compound; symmetry; lab value; functional; remark; result
AgFe(SeO4)2; #12; -; r2SCAN+U; -; "phonon cut-off frequency ν_max 951 cm⁻¹; average phonon wavenumber 373 cm⁻¹; Debye temp. (from avg. phonon frequency) 715 K; largest frequency gap in the phonon band structure 250 cm⁻¹; zero-point energy 69.3 meV per atom; heat capacity per unit mass at constant volume and 298 K 0.497 J/(g K)"
YCrS3; #62; -; r²SCAN; -; "phonon cut-off frequency ν_max 359 cm⁻¹; average phonon wavenumber 220 cm⁻¹; Debye temp. (from avg. phonon frequency) 422 K; largest frequency gap in the phonon band structure 0 cm⁻¹; zero-point energy 40.9 meV per atom; heat capacity per unit mass at constant volume and 298 K 0.474 J/(g K)"
Ba2Ti6O13; C2/m; -; r2SCAN+U; -; "phonon cut-off frequency ν_max 875 cm⁻¹; ω_LO,max at Γ 875 cm⁻¹; average phonon wavenumber 353 cm⁻¹; Debye temp. (from avg. phonon frequency) 677 K; largest frequency gap in the phonon band structure 0 cm⁻¹; zero-point energy 65.6 meV per atom"
cubic Laves phase HfNi2; -; -; r²SCAN; -; "phonon cut-off frequency ν_max 354 cm⁻¹; average phonon wavenumber 166 cm⁻¹; Debye temp. (from avg. phonon frequency) 319 K; largest frequency gap in the phonon band structure 11 cm⁻¹; zero-point energy 30.9 meV per atom; heat capacity per unit mass at constant volume and 298 K 0.237 J/(g K)"
Dy4B6O15; #15; -; r²SCAN; -; "phonon cut-off frequency ν_max 1208 cm⁻¹; ω_LO,max at Γ 1208 cm⁻¹; average phonon wavenumber 554 cm⁻¹; Debye temp. (from avg. phonon frequency) 1062 K; largest frequency gap in the phonon band structure 0 cm⁻¹; zero-point energy 103.0 meV per atom"
Ge; P43212; Ge (Fd-3m): Debye temperature = 362 K (value at 0 K); r²SCAN; -; "phonon cut-off frequency ν_max 285 cm⁻¹; average phonon wavenumber 175 cm⁻¹; Debye temp. (from avg. phonon frequency) 336 K; largest frequency gap in the phonon band structure 0 cm⁻¹; zero-point energy 32.6 meV per atom; heat capacity per unit mass at constant volume and 298 K 0.321 J/(g K)"
Ba2AgO2F; R-3m; -; r²SCAN; -; "phonon cut-off frequency ν_max 585 cm⁻¹; ω_LO,max at Γ 585 cm⁻¹; average phonon wavenumber 193 cm⁻¹; Debye temp. (from avg. phonon frequency) 371 K; largest frequency gap in the phonon band structure 77 cm⁻¹; zero-point energy 36.0 meV per atom"
double perovskite Sr2AlTaO6; #225; -; r²SCAN; -; "phonon cut-off frequency ν_max 868 cm⁻¹; average phonon wavenumber 350 cm⁻¹; Debye temp. (from avg. phonon frequency) 671 K; largest frequency gap in the phonon band structure 105 cm⁻¹; zero-point energy 65.1 meV per atom; heat capacity per unit mass at constant volume and 298 K 0.401 J/(g K)"
4H-BaMnO3; -; BaMnO3 (15R hexagonal perovskite, R-3m): Debye temperature = 358 K (ceramic, calorimetric, relaxation calorimetry); r2SCAN+U; -; "phonon cut-off frequency ν_max 718 cm⁻¹; average phonon wavenumber 335 cm⁻¹; Debye temp. (from avg. phonon frequency) 643 K; largest frequency gap in the phonon band structure 45 cm⁻¹; zero-point energy 62.4 meV per atom; heat capacity per unit mass at constant volume and 298 K 0.408 J/(g K)"
Ba3CaSi2; #72; -; r²SCAN; may be too low, without LO-TO splitting; phonon cut-off frequency ν_max 246 cm⁻¹
Ir3Si4; #62; -; r²SCAN; -; "phonon cut-off frequency ν_max 500 cm⁻¹; average phonon wavenumber 257 cm⁻¹; Debye temp. (from avg. phonon frequency) 493 K; largest frequency gap in the phonon band structure 47 cm⁻¹; zero-point energy 47.8 meV per atom; heat capacity per unit mass at constant volume and 298 K 0.219 J/(g K)"
BiAlO3; #26; -; r²SCAN; -; "phonon cut-off frequency ν_max 795 cm⁻¹; ω_LO,max at Γ 790 cm⁻¹; average phonon wavenumber 367 cm⁻¹; Debye temp. (from avg. phonon frequency) 705 K; largest frequency gap in the phonon band structure 0 cm⁻¹; zero-point energy 68.3 meV per atom"
Rb2AgBr3; #62; -; r2SCAN+rVV10; -; "phonon cut-off frequency ν_max 150 cm⁻¹; ω_LO,max at Γ 150 cm⁻¹; average phonon wavenumber 80 cm⁻¹; Debye temp. (from avg. phonon frequency) 154 K; largest frequency gap in the phonon band structure 0 cm⁻¹; zero-point energy 14.9 meV per atom"
Na2UO2Se2; #12; -; r²SCAN; -; "phonon cut-off frequency ν_max 834 cm⁻¹; ω_LO,max at Γ 820 cm⁻¹; average phonon wavenumber 203 cm⁻¹; Debye temp. (from avg. phonon frequency) 389 K; largest frequency gap in the phonon band structure 400 cm⁻¹; zero-point energy 37.7 meV per atom"
Sr2GdSbO6; #14; -; r²SCAN; -; "phonon cut-off frequency ν_max 729 cm⁻¹; average phonon wavenumber 303 cm⁻¹; Debye temp. (from avg. phonon frequency) 581 K; largest frequency gap in the phonon band structure 71 cm⁻¹; zero-point energy 56.3 meV per atom; heat capacity per unit mass at constant volume and 298 K 0.369 J/(g K)"
CuIn2S4; I-4; -; r²SCAN; -; "phonon cut-off frequency ν_max 318 cm⁻¹; average phonon wavenumber 186 cm⁻¹; Debye temp. (from avg. phonon frequency) 357 K; largest frequency gap in the phonon band structure 87 cm⁻¹; zero-point energy 34.6 meV per atom; heat capacity per unit mass at constant volume and 298 K 0.381 J/(g K)"
BeGeN2; #33; -; r²SCAN; -; "phonon cut-off frequency ν_max 933 cm⁻¹; ω_LO,max at Γ 933 cm⁻¹; average phonon wavenumber 545 cm⁻¹; Debye temp. (from avg. phonon frequency) 1045 K; largest frequency gap in the phonon band structure 79 cm⁻¹; zero-point energy 101.4 meV per atom"
Mn2SnS6; C2/m; -; r2SCAN+rVV10; -; "phonon cut-off frequency ν_max 378 cm⁻¹; average phonon wavenumber 234 cm⁻¹; Debye temp. (from avg. phonon frequency) 450 K; largest frequency gap in the phonon band structure 13 cm⁻¹; zero-point energy 43.6 meV per atom; heat capacity per unit mass at constant volume and 298 K 0.474 J/(g K)"
Ca2SiF8; #12; -; r²SCAN; -; "phonon cut-off frequency ν_max 906 cm⁻¹; ω_LO,max at Γ 906 cm⁻¹; average phonon wavenumber 337 cm⁻¹; Debye temp. (from avg. phonon frequency) 646 K; largest frequency gap in the phonon band structure 90 cm⁻¹; zero-point energy 62.6 meV per atom"
defect chalcopyrite ZnGa2Te4; I-4; -; r2SCAN+rVV10; -; "phonon cut-off frequency ν_max 226 cm⁻¹; ω_LO,max at Γ 226 cm⁻¹; average phonon wavenumber 129 cm⁻¹; Debye temp. (from avg. phonon frequency) 247 K; largest frequency gap in the phonon band structure 19 cm⁻¹; zero-point energy 23.9 meV per atom"
CsErCdTe3; #63; -; r2SCAN+rVV10; -; "phonon cut-off frequency ν_max 176 cm⁻¹; ω_LO,max at Γ 176 cm⁻¹; average phonon wavenumber 89 cm⁻¹; Debye temp. (from avg. phonon frequency) 171 K; largest frequency gap in the phonon band structure 0 cm⁻¹; zero-point energy 16.6 meV per atom"
AgMg2AlS4; #121; -; r²SCAN; -; "phonon cut-off frequency ν_max 478 cm⁻¹; ω_LO,max at Γ 478 cm⁻¹; average phonon wavenumber 240 cm⁻¹; Debye temp. (from avg. phonon frequency) 460 K; largest frequency gap in the phonon band structure 20 cm⁻¹; zero-point energy 44.6 meV per atom"
MgAl(HPO4)(PO4)·2H2O; #4; -; r²SCAN; -; "phonon cut-off frequency ν_max 3759 cm⁻¹; ω_LO,max at Γ 3759 cm⁻¹; average phonon wavenumber 813 cm⁻¹; Debye temp. (from avg. phonon frequency) 1560 K; largest frequency gap in the phonon band structure 1191 cm⁻¹; zero-point energy 151.2 meV per atom"
Nb2PtSe2S4; #12; -; r2SCAN+rVV10; -; "phonon cut-off frequency ν_max 392 cm⁻¹; average phonon wavenumber 222 cm⁻¹; Debye temp. (from avg. phonon frequency) 426 K; largest frequency gap in the phonon band structure 0 cm⁻¹; zero-point energy 41.3 meV per atom; heat capacity per unit mass at constant volume and 298 K 0.301 J/(g K)"
CuPt2F12; #2; -; r2SCAN+rVV10; may be too low, without LO-TO splitting; phonon cut-off frequency ν_max 679 cm⁻¹
zinc-blende GaAs; #216; zone-centre LO phonon = 292 cm⁻¹ (298 K, low electron density limit, Raman scattering), Debye temperature = 360 K (zinc blende, calorimetric); r²SCAN; -; "phonon cut-off frequency ν_max 287 cm⁻¹; ω_LO,max at Γ 287 cm⁻¹; average phonon wavenumber 182 cm⁻¹; Debye temp. (from avg. phonon frequency) 349 K; largest frequency gap in the phonon band structure 0 cm⁻¹; zero-point energy 33.8 meV per atom"
ZnGa2Se4; #111; -; r²SCAN; -; "phonon cut-off frequency ν_max 293 cm⁻¹; ω_LO,max at Γ 292 cm⁻¹; average phonon wavenumber 159 cm⁻¹; Debye temp. (from avg. phonon frequency) 305 K; largest frequency gap in the phonon band structure 0 cm⁻¹; zero-point energy 29.6 meV per atom"
Pd13Te3; #227; -; r²SCAN; -; "phonon cut-off frequency ν_max 204 cm⁻¹; average phonon wavenumber 114 cm⁻¹; Debye temp. (from avg. phonon frequency) 219 K; largest frequency gap in the phonon band structure 16 cm⁻¹; zero-point energy 21.3 meV per atom; heat capacity per unit mass at constant volume and 298 K 0.219 J/(g K)"
K3Fe2O4; #43; -; r2SCAN+U; -; "phonon cut-off frequency ν_max 668 cm⁻¹; average phonon wavenumber 257 cm⁻¹; Debye temp. (from avg. phonon frequency) 493 K; largest frequency gap in the phonon band structure 103 cm⁻¹; zero-point energy 47.8 meV per atom; heat capacity per unit mass at constant volume and 298 K 0.657 J/(g K)"
PtInF6; #2; -; r²SCAN; -; "phonon cut-off frequency ν_max 607 cm⁻¹; ω_LO,max at Γ 607 cm⁻¹; average phonon wavenumber 267 cm⁻¹; Debye temp. (from avg. phonon frequency) 513 K; largest frequency gap in the phonon band structure 54 cm⁻¹; zero-point energy 49.7 meV per atom"
GaMoF6; #148; -; r2SCAN+U; -; "phonon cut-off frequency ν_max 643 cm⁻¹; ω_LO,max at Γ 643 cm⁻¹; average phonon wavenumber 303 cm⁻¹; Debye temp. (from avg. phonon frequency) 581 K; largest frequency gap in the phonon band structure 33 cm⁻¹; zero-point energy 56.3 meV per atom"
PdVO4; I41md; -; r²SCAN; may be too low, without LO-TO splitting; phonon cut-off frequency ν_max 718 cm⁻¹